r2SCAN meta-GGA run on HgZn3Se3Te [P3m1] finished: V/N = 25.8 Å³/atom
r²SCAN+SOC run on RhCdAuZn3 [I4/mmm] finished: V/N = 15.3 Å³/atom
optB86b-vdW run on hafnium zirconium molybdenum silicide (Hf2ZrMoSi2) [Fmm2] finished: V/N = 17.4 Å³/atom
GGA-PBEsol run on Ba2YS3 [P-3m1] finished: V/N = 26.9 Å³/atom
r²SCAN+rVV10 run on AgTlTe [Pnma], -0.8% biaxial strain in the (001) plane finished: V/N = 27.6 Å³/atom; vs experiment: unstrained AgTlTe (Pnma): volume = 27.44 Å³/atom (diffraction)
OFR2 run on beryllium zinc telluride (BeZn3Te4) [P-43m] finished: V/N = 26.4 Å³/atom
HISS run on rhombohedral double perovskite La2MnNiO6 finished: V/N = 11.4 Å³/atom
SevenNet-l3i5 (machine-learned potential) run on intermetallic V4GaPb [P4/mmm] finished: V/N = 15.5 Å³/atom
r2SCAN meta-GGA run on ZnGa2SnN4 [I-4] finished: V/N = 12.4 Å³/atom
DFT-LDA run on OsSbS [P21/c] finished: V/N = 17.9 Å³/atom
PET-MAD-S 1.6 (machine-learned potential) run on calcium silver germanide (CaAg2Ge2) [I4/mmm] finished: V/N = 20.4 Å³/atom; vs experiment: volume = 20.49 Å³/atom (diffraction)
MS-PBEl run on V3WGa2C2 [P3m1] finished: V/N = 12.2 Å³/atom
r2SCAN meta-GGA run on CN3Ta2V2 [Pmm2] finished: V/N = 9.9 Å³/atom
r²SCAN+D3(BJ)-ATM run on BrILaO2Y [Imm2] finished: V/N = 23.4 Å³/atom
PET-MAD-S 1.6 (machine-learned potential) run on cadmium tin selenide (Cd4SnSe5) [I4/mmm], +2% strain applied along the [110] axis finished: V/N = 24.0 Å³/atom
GGA-PBEsol run on silver copper aluminum sulfide (AgCu2AlS4) [I-42m] finished: V/N = 18.7 Å³/atom